According to r²SCAN, a (001)-cut slab of PtCu2Al2 (about 13 Å thick ({110} on the underlying tetragonal axes)) has a work function φ of 3.8 eV. According to GGA-PBEsol, the (010) face of monoclinic PtNi2 (No. 11) (5.3 Å film) has a work function φ of 4.6 eV. At the r²SCAN level, the (10-10) face of trigonal CoAu3Cu2Sn6 (No. 164) (7.2 Å film) shows a work function φ of 4.3 eV. According to GGA-PBE, the (100) surface of NbMoAs4 (C2/m) (4.2 Å film) has a work function φ of 4.2 eV. At the optB86b-vdW level, the (110) face of B2 NiAl (No. 221) (8.1 Å film) shows a work function φ of 4.9 eV. In the lab, it shows a work function of 4.81 eV (CsCl structure (B2), (110) face, photoemission low-energy cutoff). At the HSE level, the (0001) face of trigonal Te (No. 152) (8.0 Å film) shows a work function φ of 5.2 eV. In experiments on Te (P3121), the work function is 4.95 eV. According to GGA-PBEsol, the (110) surface of HgMgS2 (P4/mmm) (8.0 Å film) has a work function φ of 4.8 eV. At the GGA-PBE level, the (001) surface of TaNb2C3 (Immm) (9.5 Å film) shows a work function φ of 3.8 eV. According to DFT-LDA, the (010) face of orthorhombic TiSi (No. 65) (8.1 Å film) has a work function φ of 3.9 eV. According to GGA-PBEsol, the (100) face of tetragonal LaRhSi3 (No. 107) (8.6 Å film) has a work function φ of 4.0 eV. According to r²SCAN, the (001) face of orthorhombic W2MoSi6 (No. 21) (19.8 Å film) has a work function φ of 4.2 eV. At the r2SCAN+rVV10 level, a (001) film of FeSi (about 9 Å thick) (remark: doubtful) shows a work function φ of 4.7 eV. According to r2SCAN+D3(BJ), an atomically thin sheet of orthorhombic ordered W0.5Mo0.5Te2 (No. 31) (1 layer) has a work function φ of 4.6 eV. According to r²SCAN, the (010) surface of CoCuAl2 (Cmmm) (14.0 Å film) has a work function φ of 4.5 eV. According to r²SCAN, the (100) face of tetragonal TaNbN (No. 129) (7.9 Å film) has a work function φ of 3.6 eV. At the GGA-PBEsol level, the (110) face of Heusler MnNi2Sn (4.2 Å film) shows a work function φ of 4.4 eV.